Formula & Space group & Case & experimental value & Theory & Optical permittivity ε_opt \\
\hline
celestine (strontium sulphate) & Pnma, orthorhombic & geometry optimized at the r²SCAN-D4 level & - & DFT (r2SCAN) & 2.70 \\
lithium metagermanate & Cmc2_1, orthorhombic & - & - & r²SCANh & 2.78 \\
zircon (ZrSiO4) & - & geometry: r2SCAN & electronic permittivity = 3.84 (zircon, at optical frequencies, approximate) & r²SCAN with independent particles and r²SCAN's gap & 3.88 \\
bismuth oxyselenide & I4/mmm, tetragonal & geometry optimized at the r²SCAN-D4 level & electronic permittivity = 13.3 (single crystal, in the basal plane, infrared reflectivity fit) & DFT (r2SCAN) & 10.9 \\